DFT results

Within r2SCAN+SOC, AuSi₄Sb₂ (C2/m, #12) (under biaxial strain of -2% in the (001) plane) is found to have a density of states within about 0.2 eV of the Fermi level of 0.261 states/eV per atom. chromium triiodide (CrI₃) (Pm3̄m, #221) was studied in r²SCAN, where its density of states within about 0.2 eV of the Fermi level equals 1.162 states/eV per atom, its mean Fermi velocity equals 2.126 10⁵ m/s, its spin polarisation near the Fermi level equals 84.56 % and its largest spin moment on one atom equals 4.002 μB. In experiments on CrI3 (R-3), the ordered moment is 3 μB (for Cr, 4 K, neutron powder diffraction). In2GaS (Cmcm) (-3% biaxial strain in the (010) plane) was studied in r²SCAN, where its density of states within about 0.2 eV of the Fermi level equals 0.315 states/eV per atom and its mean in-plane stress, positive in tension equals -2.408 GPa. Within r²SCAN, VNi5Cu2 (I4/mmm) (+2.4% biaxial strain in the (001) plane) is found to have a density of states within about 0.2 eV of the Fermi level of 0.603 states/eV per atom, an energy relative to the unstrained cell of 6.924 meV/atom and a mean in-plane stress, positive in tension of 4.110 GPa. VHfS₂Se₂ (C2/m, #12) was studied in r2SCAN+rVV10, where its density of states within about 0.2 eV of the Fermi level equals 0.328 states/eV per atom, its spin polarisation near the Fermi level equals 74.16 % and its largest spin moment on one atom equals 1.371 μB. Ba4Mg3Zn (P4/mmm) was studied in PBEsol, where its density of states within about 0.2 eV of the Fermi level equals 0.828 states/eV per atom. Ru₅CoNi (R3m, #160) (cell parameters taken from Fe₅CoNi) was studied in r²SCAN, where its density of states within about 0.2 eV of the Fermi level equals 1.178 states/eV per atom. Mg₄Pt₃In (P4/mmm, #123) was studied in rSCAN, where its density of states within about 0.2 eV of the Fermi level equals 0.282 states/eV per atom. YCoGe (P63/mmc) was studied in r²SCAN (remark: doubtful: it relaxed to a cell whose proportions differ from the given one's by over 8%), where its density of states within about 0.2 eV of the Fermi level equals 0.933 states/eV per atom. Within PBEsol, Fe₆Co (R3̄m, #166) (under 1.5 GPa pressure) is found to have a density of states within about 0.2 eV of the Fermi level of 0.843 states/eV per atom, a spin polarisation near the Fermi level of 34.61 %, a largest spin moment on one atom of 2.429 μB, a magnetocrystalline anisotropy (positive for an easy axis) of 0.004 meV/atom, a magnetocrystalline anisotropy per volume (positive for an easy axis) of 0.058 MJ/m³ and an orbital moment of the most magnetic element of 0.046 μB. Within rMS-RPBEl, Zr₅WZn₂ (I4/mmm, #139) (under biaxial strain of -3% in the (110) plane) is found to have a density of states within about 0.2 eV of the Fermi level of 1.108 states/eV per atom. MoGa (I41/amd) was studied in WC, where its density of states within about 0.2 eV of the Fermi level equals 0.633 states/eV per atom. WCo₇ (Fm3̄m, #225) was studied in PBEsol, where its density of states within about 0.2 eV of the Fermi level equals 1.059 states/eV per atom, its spin polarisation near the Fermi level equals -47.32 % and its largest spin moment on one atom equals 1.814 μB. NbZr₂Se₃Te₂S (Cm, #8) was studied in LDA, where its density of states within about 0.2 eV of the Fermi level equals 0.447 states/eV per atom. NiPSiO (Pmc21) was studied in PBEsol, where its density of states within about 0.2 eV of the Fermi level equals 0.329 states/eV per atom. Within HSE06, Mn₆NiBi₂ (P6̄2m, #189) (ε_biax = -3% in the (101̄0) plane, all other strains zero) is found to have a density of states within about 0.2 eV of the Fermi level of 0.181 states/eV per atom, a largest spin moment on one atom of 4.435 μB, an energy relative to the unstrained cell of 14.69 meV/atom and a mean in-plane stress, positive in tension of -4.191 GPa. Within PBEsol, Ir₃PtCu₂ (P4mm, #99) is found to have a density of states within about 0.2 eV of the Fermi level of 1.000 states/eV per atom. Within SOGGA11, La₄CoBiSb (Amm2, #38) (under uniaxial strain of -1.5% in the [100] direction) is found to have a density of states within about 0.2 eV of the Fermi level of 0.703 states/eV per atom. CrPt₆P (P4/mmm, #123) was studied in HLE17, where its density of states within about 0.2 eV of the Fermi level equals 0.894 states/eV per atom, its spin polarisation near the Fermi level equals 23.09 % and its largest spin moment on one atom equals 3.865 μB. Within GAM, W₂Mo₂CrN₅ (P3m1, #156) (under uniaxial strain of -0.75% in the [0001] direction) is found to have a density of states within about 0.2 eV of the Fermi level of 0.704 states/eV per atom, an energy relative to the unstrained cell of 1.115 meV/atom and a uniaxial stress, positive in tension of -4.418 GPa. Within r²SCAN, MgScPt₄Si₂ (Amm2, #38) is found to have a density of states within about 0.2 eV of the Fermi level of 0.289 states/eV per atom. Within r²SCAN, HfCuIr₂Co₂Al₂ (P4̄m2, #115) (under biaxial strain of -1.5% in the (001) plane) is found to have a density of states within about 0.2 eV of the Fermi level of 0.376 states/eV per atom, an energy relative to the unstrained cell of 5.027 meV/atom and a mean in-plane stress, positive in tension of -3.632 GPa. NbRu₅Al₄ (P4/mmm, #123) (under 3 GPa pressure) was studied in LAK, where its density of states within about 0.2 eV of the Fermi level equals 0.551 states/eV per atom. Within PBEsol, La₂Pt₂CuAuZn₄ (P4̄m2, #115) (under uniaxial strain of +0.75% in the [110] direction) is found to have a density of states within about 0.2 eV of the Fermi level of 0.545 states/eV per atom, an energy relative to the unstrained cell of 0.161 meV/atom and a uniaxial stress, positive in tension of 0.223 GPa. Within r²SCAN, YWF6 (Fm-3m) is found to have a density of states within about 0.2 eV of the Fermi level of 1.712 states/eV per atom, an elastic constant C11 of 238.0 GPa, an elastic constant C12 of 21.52 GPa and an elastic constant C44 of -0.46 GPa. In₂B₂N₃As (P3m1, #156) was studied in HSE06, where its density of states within about 0.2 eV of the Fermi level equals 0.175 states/eV per atom. Within r²SCAN, α-TiPt (under uniaxial strain of +1.5% in the [010] direction) is found to have a density of states within about 0.2 eV of the Fermi level of 0.920 states/eV per atom, a mean Fermi velocity of 3.276 10⁵ m/s, an energy relative to the unstrained cell of 3.438 meV/atom and a uniaxial stress, positive in tension of 4.674 GPa. Within rSCAN, Pb2Cd3SeTe4 (I4mm) is found to have a density of states within about 0.2 eV of the Fermi level of 0.191 states/eV per atom. Within rev-vdW-DF2, Hf₅Ir (C2/m, #12) is found to have a density of states within about 0.2 eV of the Fermi level of 1.073 states/eV per atom. Zr₃TaSn₂ (P3̄m1, #164) was studied in WC, where its density of states within about 0.2 eV of the Fermi level equals 0.642 states/eV per atom. NpRh₂Ge₂ (I4/mmm, #139) (under biaxial strain of +1% in the (110) plane) was studied in AM05, where its density of states within about 0.2 eV of the Fermi level equals 2.115 states/eV per atom, its spin polarisation near the Fermi level equals 78.71 % and its largest spin moment on one atom equals 3.744 μB. La₂Pt₄InSn₃ (P4̄m2, #115) was studied in r²SCAN (remark: doubtful), where its density of states within about 0.2 eV of the Fermi level equals 0.490 states/eV per atom.